Crystal & Symmetry & System & Method & Remark & Result & expt. \\
\hline
ScAlGe & I4/mmm & - & GGA-PBEsol & - & lowest zone-center optical phonon frequency (negative if imaginary) 106.6 1/cm; phonon-limited in-plane resistivity ρ$_{ab}$ at room temperature 25.67 μΩ cm; ρ$_{ph}$(300 K) along c 23.84 μΩ cm; electron-phonon coupling strength λ 0.375; electron MFP at room temperature 7.069 nm & - \\
HfLi$_{2}$K$_{2}$Se$_{4}$ & C2/m & - & rev-vdW-DF2 & - & formation energy from the elements -1.37 eV atom⁻¹ & - \\
ordered Sn$_{0.125}$Ge$_{0.125}$Si$_{0.75}$ & Pm & +0.75% shear deformation between [100] and [001] & GFN1-xTB (tight binding) & - & computed electronic band gap 0.00 eV & - \\
SrPtAs2 & P2/m & - & HISS & - & B$_{0}$ 66 GPa & - \\
CaMgSn2O6 & Imm2 & - & GGA-PBEsol & - & G$_{H}$ 70.28 GPa; Young's modulus (Voigt–Reuss–Hill average) 184.5 GPa; frequency of the highest optical mode at Γ in the computed cell 717.0 1/cm; polycrystalline Poisson's ratio ν (Hill average) 0.313; polycrystalline longitudinal sound velocity 6.835 km/s; S-wave velocity of the polycrystalline material 3.568 km/s & - \\
RhLiAgNaH$_{6}$ & F$\bar{4}$3m & - & GGA-PBEsol & - & harmonic mean of the directional hole effective masses 0.832 m₀; G$_{H}$ 33.72 GPa; Young's modulus (Voigt–Reuss–Hill average) 85.35 GPa; frequency of the highest optical mode at Γ in the computed cell 2060 1/cm; polycrystalline Poisson's ratio ν (Hill average) 0.266; polycrystalline longitudinal sound velocity 4.720 km/s & - \\
MoW$_{4}$Ta & P$\bar{3}$m1 & - & r²SCAN & - & computed electronic band gap 0.00 eV & - \\
AgAuCaSr & F$\bar{4}$3m & - & r²SCAN & - & DOS near E$_{F}$ (about ±0.2 eV) 0.700 states/eV per atom; mean carrier speed at the Fermi energy 6.240 10⁵ m/s; polarization-averaged intraband plasma energy 5.770 eV; orientationally averaged ρλ figure of merit 10.67 10⁻¹⁶ Ω m² & - \\
BiCoSe & Pmn2$_{1}$ & - & HSEsol & - & computed electronic band gap 0.00 eV & - \\
Cu3N & Pm-3m & +2.25% biaxial strain in the (001) plane, other dimensions held & r²SCAN & - & lowest zone-center optical phonon frequency (negative if imaginary) 90.57 1/cm & - \\
MnFe2Al3 & P4/mmm & - & rev-vdW-DF2 & - & computed electronic band gap 0.00 eV & - \\
SnCuS$_{3}$ & R$\bar{3}$ & - & r²SCAN+D3(BJ) & - & cell volume per atom 20.7 Å3/atom & - \\
MoSrF$_{6}$ & P312 & ε$_{biax}$ = +0.8% in the (11$\bar{2}$0) plane & PET-OMat-S (machine-learned potential) & - & ΔE vs. the undeformed cell 0.237 meV/atom; mean in-plane stress σ$_{∥}$ (positive = tensile) 0.282 GPa & - \\
AlAgMg$_{2}$Te$_{4}$ & I$\bar{4}$2m & - & r²SCAN & - & cell volume per atom 32.3 Å3/atom & - \\
Ag$_{2}$BaS$_{2}$ & P$\bar{3}$m1 & - & GGA-PBEsol & without LO-TO splitting & highest optical phonon frequency at Γ 259 1/cm & - \\
cinnabar (HgS) & P3$_{2}$21 & - & SevenNet-l3i5+D3(BJ) (machine-learned potential) & - & cell volume per atom 24.1 Å3/atom & volume 23.55 Å³/atom (diffraction) \\